Computed values

Task: estimate the PET-OMat-S (machine-learned potential) result for monoclinic ordered In0.375Ga0.125Al0.5Sb0.125As0.875 in Pm (biaxial ε∥ = +2.4%, (100) plane).
Answer: cell volume per atom 27 Å³ per atom

Experimentally, In (I4/mmm) has a C11 of 45.35 GPa (tetragonal, single crystal, 300 K, adiabatic), a C12 of 40.56 GPa (bct, single crystal, 77 K), a C13 of 41.51 GPa (tetragonal, single crystal, 300 K, adiabatic), a C33 of 44.4 GPa (single crystal, 293 K) and a C44 of 6.55 GPa (single crystal, 293 K).
Task: estimate the PET-OMat-S (machine-learned potential) result for body-centered tetragonal indium (remark: doubtful: the cell's symmetry or starting geometry may have kept it from a lower structure).
Answer: single-crystal elastic constant C11 55.72 GPa, single-crystal elastic constant C12 17.97 GPa, single-crystal elastic constant C13 31.09 GPa, single-crystal elastic constant C33 48.54 GPa and single-crystal elastic constant C44 22.05 GPa

Q: What does revPBE0 give for rhombohedral ordered PbS0.25Se0.75 in R-3m?
A: The computed lowest direct band-gap energy E_dir is 1.417 eV.

Q: What does r²SCAN give for orthorhombic AlGeLaPt in Cmcm (-2% axial strain in the [010] direction)?
A: The electronic density of states near the Fermi level (within about 0.2 eV) is 0.573 states/eV per atom, the strain energy Es is 2.483 meV atom⁻¹ and the uniaxial stress σ (positive in tension) is -1.946 GPa.

Task: estimate the r²SCAN result for rhombohedral AsCaO8PSr2 in R3m.
Answer: computed lowest direct band-gap energy E_dir 5.393 eV

Q: What does PET-OMat-S (machine-learned potential) give for tetragonal AgCu2Ni2 in I4mm (remark: without LO-TO splitting)?
A: The highest phonon wavenumber at q = 0 (without LO–TO splitting) is 259 1/cm.

Task: estimate the GGA-PBEsol result for monoclinic Nb2O10TaV in Cm.
Answer: computed bandgap 1.2 eV

Task: estimate the GLLB-SC result for orthorhombic silyl bromide in Cmc21.
Answer: directionally averaged hole effective mass (harmonic mean) 1.781 m₀

Q: What does rVV10 give for orthorhombic C4H6N2Te2Ge in Pmmn (remark: doubtful: it relaxed to a cell whose proportions differ from the given one's by over 8%)?
A: The E_f is 0.1 eV per atom.

Task: estimate the r²SCAN+D3(BJ) result for P2Se3 in P-3m1.
Answer: GH 24.34 GPa, Young's modulus E in the Hill approximation 61.57 GPa, single-crystal elastic constant C11 135.4 GPa, single-crystal elastic constant C12 35.44 GPa and single-crystal elastic constant C13 14.28 GPa

Task: estimate the GGA-PBEsol result for tetragonal Al3CoCu8Ti4 in P4/mmm.
Answer: electronic density of states near the Fermi level (within about 0.4 eV) 0.773 states/eV per atom, spin polarization near the Fermi level -9.94 % and largest single-site spin moment (m_max) 1.279 Bohr magnetons

Q: What does HSE give for tetragonal WZr8 in I4/mmm?
A: The E_f is 0.2 eV per atom.

Task: estimate the MACE-MPA-0 (machine-learned potential) result for hexagonal LiSnYb in P-6m2.
Answer: bulk modulus 36 GPa

Q: What does SG4 give for trigonal Hg2STe2Zn in P3m1?
A: The single-crystal elastic constant C44 is 13.89 GPa, the ν (Hill average) is 0.366, the aggregate compressional wave velocity VP is 2.988 km/s, the transverse wave speed cT in a polycrystalline solid is 1.372 km/s and the Debye temperature derived from elastic moduli is 149.5 K.

Task: estimate the rev-vdW-DF2 result for rhombohedral BrH2La in R-3m (+2.25% shear deformation between [11-20] and [0001]).
Answer: computed lowest direct band-gap energy E_dir 2.793 eV

Task: estimate the vdW-DF3-opt2 result for tetragonal CuTiW2 in P4mm.
Answer: electronic density of states near the Fermi level (within about 0.2 eV) 0.921 states/eV per atom and average Fermi velocity 2.464 10⁵ m/s

Task: estimate the WC result for tetragonal ordered Hf0.5Zr0.5Si in P4/mmm (uniaxial ε_[100] = +3%, ε⊥ = 0).
Answer: electronic density of states near the Fermi level (within about 0.2 eV) 0.259 states/eV per atom and average Fermi velocity 3.788 10⁵ m/s

Task: estimate the vdW-DF-cx result for orthorhombic BrClFH3Si in Pnma.
Answer: computed lowest direct band-gap energy E_dir 2.232 eV

Q: What does HSE give for rhombohedral PtS7Sn3Te in R3m (+2% axial strain in the [0001] direction)?
A: The computed lowest direct band-gap energy E_dir is 1.194 eV, the directionally averaged hole effective mass (harmonic mean) is 0.854 m₀, the strain energy Es is 2.854 meV atom⁻¹ and the uniaxial stress σ (positive in tension) is 1.942 GPa.

Task: estimate the PET-OMat-S (machine-learned potential) result for Pd7Pb in Fm-3m.
Answer: cell volume per atom 16 Å³ per atom

Task: estimate the r²SCAN+D3(BJ) result for vacancy-ordered double perovskite rubidium hexabromopalladate.
Answer: E_f -1.3 eV per atom

Q: What does HSE give for HfZrV6Ge4 in Amm2 (+1.2% biaxial strain in the (001) plane)?
A: The strain energy Es is 4.366 meV atom⁻¹ and the mean biaxial stress (tension positive) is 3.798 GPa.

Task: estimate the TASK result for H4PdO2I2 in Pmna (at 2.5 GPa).
Answer: median optical excitation energy 2.965 eV

Experimentally, Ca3GeO (Imma) has an optical gap of 0.8 eV (from a Tauc plot for a direct gap, at room temperature, by diffuse reflectance, on a pressed powder).
Task: estimate the LAK result for orthorhombic Ca3GeO in Imma (+2.25% axial strain in the [010] direction).
Answer: computed lowest direct band-gap energy E_dir 0.280 eV

As measured, unstrained LaBi2O4Cl (P4/mmm) has a = 3.955, c = 9.127 Å (X-ray and neutron powder diffraction).
Q: What does r²SCAN give for LaBi2O4Cl in P4/mmm (-0.5% biaxial strain in the (001) plane)?
A: The unit-cell edge length a is 3.936 angstrom, the lattice parameter c is 9.174 angstrom, the theoretical density is 7.668 g/cm^3, the mean nearest-neighbour distance is 2.422 angstrom, the minimum first-shell coordination distance d_min of Cl is 3.417 angstrom and the maximum distance from Cl to its first-shell neighbors is 3.936 angstrom.

Q: What does HSE give for monoclinic Na2ScSe4Ti in P2/m?
A: The net magnetization is 0.1 μB/atom.

Task: estimate the GGA-PBEsol result for monoclinic ordered LuTa0.5Nb0.5N2O in Pm.
Answer: bulk modulus 179 GPa

Q: What does MACE-MPA-0 (machine-learned potential) give for rhombohedral B2O6PbSr in R-3?
A: The bulk modulus is 92 GPa.

Measurements on unstrained SrO (NaCl structure, Fm-3m) find a smallest direct gap of 5.79 eV (2 K, at X).
Q: What does HSE give for rock-salt strontia in Fm-3m (biaxially strained by +3% in the (110) plane, cell otherwise fixed)?
A: The computed lowest direct band-gap energy E_dir is 4.883 eV, the directionally averaged hole effective mass (harmonic mean) is 0.942 m₀, the strain energy Es is 20.59 meV atom⁻¹ and the mean biaxial stress (tension positive) is 6.069 GPa.

Task: estimate the r²SCAN-L result for cubic AuCoGeMn in F-43m.
Answer: net magnetization 1.5 μB/atom

Q: What does r²SCAN give for tetragonal HgPb4Te5 in I4/mmm (biaxial ε∥ = -1%, (001) plane)?
A: The unit-cell edge length a is 4.538 angstrom, the lattice parameter c is 32.21 angstrom, the theoretical density is 8.349 g/cm^3, the mean nearest-neighbour distance is 3.165 angstrom, the minimum first-shell coordination distance d_min of Pb is 3.165 angstrom and the maximum distance from Pb to its first-shell neighbors is 3.294 angstrom.

Q: What does rMS-RPBEl give for Na2NiH4 in I4/mmm?
A: The E_f is -0.1 eV per atom.